When BeCd4S5 in I-4 is calculated with PBEsol, the harmonic mean of the directional hole effective masses is 0.357 m₀.

When LaCuSO in R3m is calculated with SOGGA11-X, the average volume per atom is 23.3 Å³/atom. As measured, LaCuSO (P4/nmm) has a volume of 17.00 Å³/atom (diffraction).